First-principles data

HSE06 gives GaAlNSb (Cm) (ordering with Cm symmetry, 50% of pairs unlike) (remark: doubtful: a label or description may not fit the structure that was computed) a density of electronic states g(E) within roughly 0.4 eV on either side of the Fermi level of 0.138 states/eV per atom.

HSE06+D3 predicts that C₂₂H₁₄ (P1̄) (at a pressure of 0.5 GPa) has a theoretical band-gap energy of 1.19 eV. When C22H14 (P-1) at ambient pressure is measured, the optical gap is 1.84 eV (single crystal, 20 K, transmission EELS).

r²SCAN predicts that La₂Pt₃ZnSn₄ (P4̄m2) (ε_biax = +3% in the (001) plane) has a volume per atom of 23.3 Å^3/atom.

PBEsol predicts that La₃Pd₂Ge₄ (C2/m) (+1% [010] uniaxial strain) has a volume per atom of 22.5 Å^3/atom.

PBEsol gives ScPd₅Al₄ (P4/mmm) a volume per atom of 14.7 Å^3/atom.

PBEsol gives Cr₅Mn (Cmmm) a density of 7.891 g/cc, a mean NN distance of 2.424 angstrom, an a-axis lattice constant of 3.965 angstrom, a lattice parameter b of 11.92 angstrom, a unit-cell edge length c of 2.805 angstrom and an avg. NN distance at the Mn site (14 neighbors) of 2.589 angstrom.

LDA predicts that hexagonal CrSi₂ (-0.5% [0001] uniaxial strain) has a theoretical minimum direct band gap of 0.484 eV. Measurements on unstrained CrSi2 (P6222) find a smallest direct gap of 0.67 eV (optical absorption).

AM05 gives AgCu₅P (P4/mmm) (remark: doubtful: it includes the strain energy of another functional's geometry) a ΔHf of 0.01 eV/atom.

PBEsol gives FeGa₂Al₆ (P6̄2m) a lowest q = 0 optical phonon frequency ν_opt (minus sign if imaginary) of 92.31 cm^-1.

PBEsol predicts that La4CoAg2 (C2/m) (at 2 GPa) has a longest Co bond length in the first coordination shell of 2.529 angstrom and a volume strain εV of -5.357 %.

MACE-MPA-0 (machine-learned potential) gives Na3BrI2 (P1) (P1 order with 50% unlike pairs) a bulk elastic modulus of 12 GPa.

vdW-DF-cx gives InGaAlP3 (I4mm) a density of electronic states g(E) within roughly 0.2 eV on either side of the Fermi level of 0.303 states/eV per atom.

PBEsol gives Mg₂Cd₃ZnO₆ (P2/m) a lowest q = 0 optical phonon frequency ν_opt (minus sign if imaginary) of -77.44 cm^-1.

HSE06 predicts that Pd₃Cu₂AgIn₂ (R3m) (at the lattice parameters of Pd₃Au₂AgIn₂) has a density of electronic states g(E) within roughly 0.2 eV on either side of the Fermi level of 0.320 states/eV per atom.

HSE06 gives NaTaO₃ (Pnma) (at a pressure of 3 GPa) a theoretical minimum direct band gap of 3.894 eV and a harmonic mean of the directional hole effective masses of 1.955 m0. In the lab, NaTaO3 (perovskite, Pnma) at ambient pressure shows a band gap of 4.0 eV (approximate).

HSE06+D3(BJ) gives SnZrSe₂Te₂ (C2/m) a density of electronic states g(E) within roughly 0.2 eV on either side of the Fermi level of 0.294 states/eV per atom.